Calculated properties

[MACE-MPA-0 (machine-learned potential)] PuRu2 [P63/mmc]: volume = 17.7 A^3/atom; vs measured: PuRu2 (Fd-3m): volume = 17.38 Å³/atom (diffraction)
[DFT (PBEsol)] Ga3Co4Mo [P4/mmm, tetragonal]: volume = 11.7 A^3/atom
[HSE06 hybrid DFT] SnLiNaTeO6 [R3, rhombohedral]: volume = 12.6 A^3/atom
[revPBE0] AgPS3 [Immm, orthorhombic]: theoretical VBM–CBM gap = 3.11 eV
[DFT (PBEsol)] FeLuNSe [P4/mmm, tetragonal] (remark: not the ground state): C12 = 125.3 GPa, C13 = 34.30 GPa, C33 = 169.9 GPa, C44 = 28.78 GPa, maximum site-projected spin moment = 2.752 μB, VRH Poisson's ratio = 0.281
[MACE-MPA-0 (machine-learned potential)] Ca2ScAg4Ge3 [P-4m2]: lowest optical phonon frequency at Γ (imaginary shown as negative) = 45.47 cm⁻¹
[r2SCAN meta-GGA] HgLi2GeS3Se [P1, triclinic], P1 ordering, 50% unlike pairs: ΔE_f = -0.83 eV atom⁻¹
[r2SCAN meta-GGA] Rb3NbO8 [I-42m]: volume = 16.7 A^3/atom